Calculated properties

tetragonal Th4N4I3Br (I4mm) by HSE => calculated smallest direct gap 3.933 eV
Y2TeH4 (R-3m) by DFT-LDA => calculated smallest direct gap 1.043 eV
trigonal InGaP2 (P3m1), -2.25% uniaxial strain along [1-100], other dimensions held by EV93 => calculated smallest direct gap 1.167 eV [measured: unstrained InGaP2 (alloy, F-43m): band gap 1.9 eV (295 K)]
tetragonal AgAlO2 (I-42d) by SCAN+rVV10 => calculated smallest direct gap 1.285 eV
monoclinic SrPbTi2SnO8 (Cm) by GGA-PBEsol => calculated smallest direct gap 2.220 eV
rhombohedral KRhSe2 (R-3m), on the lattice of RbRhSe2 by r²SCAN => calculated smallest direct gap 1.201 eV
orthorhombic BaMgS2 (Cmcm) by PBEsol+D3 => calculated smallest direct gap 2.168 eV
Pb2Mn2S3Te (Pm) by HSEsol => calculated smallest direct gap 2.147 eV, largest spin moment on one atom 4.377 μB